First-principles data

Ge5Si3 (P-43m, cubic); optB86b-vdW; calculated lowest direct bandgap 0.510 eV
Li2CaTiO4 (I-42m, tetragonal); DFT (PBEsol); harmonic average of the effective mass of holes over crystal directions 3.086 mₑ; arithmetic mean of the Voigt and Reuss shear moduli 32.96 GPa; polycrystalline Young's modulus (Hill) 87.44 GPa; C11 219.3 GPa; C12 53.94 GPa
VMoIrAu (Pmmm, orthorhombic), at the lattice parameters of VMoIrRh; DFT-LDA; calculated band gap 0.00 eV
8H-ZnS (P63mc), at 6 GPa; r2SCAN meta-GGA; lattice constant a 3.726 Å; unit cell dimension c 24.38 Å; volumetric mass density 4.417 g/cc; mean NN distance 2.282 Å; shortest S nearest-neighbour distance 2.281 Å; maximum first-shell bond length around sulfur 2.286 Å [experimental value: ZnS (8H, P63mc) at ambient pressure: a = 3.82, c = 24.96 Å; ZnS (α (hexagonal), P63mc) at ambient pressure: density = 4.09 g/cm³ (theoretical density)]
RbCd4P2As (R-3m); r2SCAN+rVV10; ΔHf -0.30 eV per atom
ZnTeO4 (P2/c); r2SCAN meta-GGA; lowest zone-center optical phonon frequency (negative if imaginary) 114.4 1/cm
Rb2I2Br3Cl (R3m, rhombohedral); DFT (PBEsol); volume per atom 35.6 Å³/atom
Ba2Zn4AlGaGe2 (Amm2, orthorhombic), at the lattice parameters of Ba2Zn4AlGaSn2; r2SCAN meta-GGA; mean NN distance 2.866 Å; mean distance between the germanium site and the 5 closest atoms 2.740 Å
TiNi2As2 (P-3m1, trigonal); PET-OMat-S (machine-learned potential); ΔHf -0.48 eV per atom
CsNdO2 (R-3m, rhombohedral); r2SCAN+SOC; maximum local spin moment 2.715 μ_B; maximum magnitude of the site-projected orbital moment 0.561 μ_B
Zr6WPt (I4/mmm, tetragonal), at a pressure of 4.5 GPa; vdW-DF-cx; volume per atom 19.5 Å³/atom
Ca3AsBrCl2 (P4/mmm, tetragonal); HSE06 hybrid DFT; volume per atom 28.3 Å³/atom
Pd9AlIn2 (Immm), +0.8% biaxial strain in the (001) plane; HSEsol; volume per atom 15.1 Å³/atom
rutile SnO2 (P42/mnm), -0.8% uniaxial strain along [110]; r2SCAN meta-GGA; lowest zone-center optical phonon frequency (negative if imaginary) 114.8 1/cm
Zr2InAl (I-4m2, tetragonal); MACE-MPA-0 (machine-learned potential); bulk modulus B 107 GPa
Ta5Zr (Cmmm, orthorhombic); HSE06 hybrid DFT (remark: without LO-TO splitting); ω_max(Γ) 176 1/cm
ZrSnS2Te2 (P3m1, trigonal); HSE12s; DOS within ~0.2 eV of EF 0.105 states/eV per atom
VMoPt4 (Pmmm, orthorhombic), at the lattice parameters of NbMoPt4; r2SCAN meta-GGA; DOS within ~0.2 eV of EF 0.656 states/eV per atom
Cs2AgBiCl6 double perovskite (Fm-3m); DFT (PBEsol); volume per atom 30.4 Å³/atom [experimental value: volume = 31.43 Å³/atom (293 K, diffraction)]
Pb6SnTe7 (R-3m, rhombohedral); DFT-LDA (remark: doubtful: it includes the strain energy of another functional's geometry); ΔHf -0.35 eV per atom
CaMoSe4 (I41/a, tetragonal); WC (remark: doubtful: it includes the strain energy of another functional's geometry); ΔHf -0.65 eV per atom
In2Ge2Ga2Te3Se3 (Amm2, orthorhombic); HISS; DOS within ~0.4 eV of EF 0.243 states/eV per atom
TaW2 (Cmcm, orthorhombic), at the lattice parameters of TaNb2; PET-OMAD-S (machine-learned potential) (remark: without LO-TO splitting); ω_max(Γ) 177 1/cm
Zn4S3Se (P-4m2, tetragonal), at a pressure of 8 GPa; r2SCAN meta-GGA (remark: without LO-TO splitting); ω_max(Γ) 364 1/cm
Ag2CoSiO4 (I-42m); r2SCAN meta-GGA; DOS within ~0.2 eV of EF 0.091 states/eV per atom; spin polarization near the Fermi level -87.81 %; maximum local spin moment 2.551 μ_B
Zr3S2Se2Te2 (C2/m); r2SCAN+D3(BJ); mean Zr–neighbor distance (6 nearest neighbors) 2.719 Å
Ta4WMoRu2 (Amm2); PET-OMAD-S (machine-learned potential); ΔHf -0.30 eV per atom
BeC2 (P42/mnm, tetragonal); DFT-LDA; ΔHf 0.92 eV per atom
Ba4PCl5 (Immm, orthorhombic); DD-PBE0; calculated band gap 3.32 eV
Ti2SSe2Te (P3m1, trigonal); r2SCAN+rVV10 (remark: without LO-TO splitting); ω_max(Γ) 347 1/cm
ZnN6 (P21/c, monoclinic), +1.5% (100) biaxial strain; CHGNet 0.3.0+D3(BJ) (machine-learned potential) (remark: without LO-TO splitting); ω_max(Γ) 2278 1/cm
InBNP (P3m1, trigonal), at a pressure of 10 GPa; LAK; volume per atom 13.4 Å³/atom